Calculations on SnPtO4 (I41md) with B3PW91 yield a theoretical smallest direct gap of 2.905 eV. With GW (G0W0@HSE06), we obtain for tetragonal Tl2GeI4 (I4/mmm) a theoretical smallest direct gap of 1.240 eV. Calculations on AuAgCl6 (P312) (+2.25% biaxial strain in the (0001) plane, other dimensions held) with PBEsol0 yield a theoretical smallest direct gap of 1.986 eV. Calculations on rhombohedral NiMoF6 (R-3) ([0001] axis strained by +2.4%, remaining dimensions unchanged) with M06-SX yield a theoretical smallest direct gap of 2.947 eV and a largest spin moment on one atom of 1.835 μB. Calculations on RaMgBiH (P3m1) with HSE06 yield a theoretical smallest direct gap of 2.163 eV and a hole mass (harmonic mean over directions) of 0.306 m_e. With DD-RSH-CAM, we obtain for monoclinic Rb2InGaAs2O (Cm) (under 1 GPa) a theoretical smallest direct gap of 1.945 eV. With mBJ, we obtain for monoclinic YCuSTe (P21/c) (+0.75% shear deformation between [010] and [100]) a theoretical smallest direct gap of 0.808 eV. With HSE06, we obtain for cubic Sn3PbTe4 (Pm-3m) (under 1.5 GPa) (remark: doubtful: the gap is so narrow that the bands may be crossed or inverted) a theoretical smallest direct gap of 0.029 eV. Calculations on orthorhombic Ge2N2O (Imm2) ((100)-plane biaxial strain: +2%) with HSE06@PBE yield a theoretical smallest direct gap of 4.150 eV. With SCAN+rVV10, we obtain for monoclinic zirconium trisulfide (P21/m) ([001] axis strained by -2.25%, remaining dimensions unchanged) a theoretical smallest direct gap of 1.527 eV. In experiments on unstrained ZrS3 (ZrSe3 type, P21/m), the smallest direct gap is 2.57 eV (single crystal, E perpendicular to b, optical absorption). Calculations on rhombohedral Hg3MgSe2Te2 (R3m) with SCAN0 yield a theoretical smallest direct gap of 0.736 eV. With GW (G0W0@r2SCAN), we obtain for tetragonal CH4N2Se (P4/nmm) a theoretical smallest direct gap of 6.466 eV. Calculations on KTaO3 (Pm-3m) (started as Pm-3m) with DD-r2SCANH yield a theoretical smallest direct gap of 4.669 eV. Measurements on it find a smallest direct gap of 4.35 eV (single crystal, spectroscopic ellipsometry). Calculations on monoclinic SnSeO5 (C2/c) (under 3 GPa) with HSE06 yield a theoretical smallest direct gap of 3.801 eV and a median energy of the optical transitions of 11.07 eV. Calculations on monoclinic SrPtP6 (C2/m) with GLLB-SC yield a theoretical smallest direct gap of 1.177 eV. Calculations on monoclinic Ag4HgGe2S7 (Cc) with GW (G0W0@r2SCAN) yield a theoretical smallest direct gap of 1.575 eV. Calculations on GaB4As3PSb (P1) (-2% biaxial strain in the (100) plane) with TM yield a theoretical smallest direct gap of 1.377 eV. With HSE06+D3(BJ), we obtain for triclinic C8H7ClO2Ru (P-1) (+3% (001) biaxial strain, out-of-plane dimension fixed) a theoretical smallest direct gap of 4.019 eV. Calculations on AgAuCdO2 (C2/c) with B1WC yield a theoretical smallest direct gap of 1.034 eV. With HSE06, we obtain for 2H-molybdenum ditelluride (+6.75% shear deformation between [1-100] and [0001]) a theoretical smallest direct gap of 1.390 eV. When MoTe2 (P63/mmc) is measured, the smallest direct gap is 1.06 eV (roughly, as the A exciton's energy, at an unstated temperature, by spectroscopic ellipsometry, on exfoliated multilayer flakes). With LDA, we obtain for C10O10Mn2 (C2/c) a theoretical smallest direct gap of 2.879 eV. With HSE06, we obtain for orthorhombic BaSrAl4S4Se4 (C222) a theoretical smallest direct gap of 4.399 eV. Calculations on rhombohedral CsAsCl6 (R-3m) with LDA yield a theoretical smallest direct gap of 0.947 eV. With HSE06+D3, we obtain for In3GaSe3S (Cm) (-1% biaxial strain in the (100) plane) a theoretical smallest direct gap of 1.691 eV, an energy relative to the unstrained cell of 1.794 meV/atom and a mean in-plane stress, positive in tension of -0.989 GPa.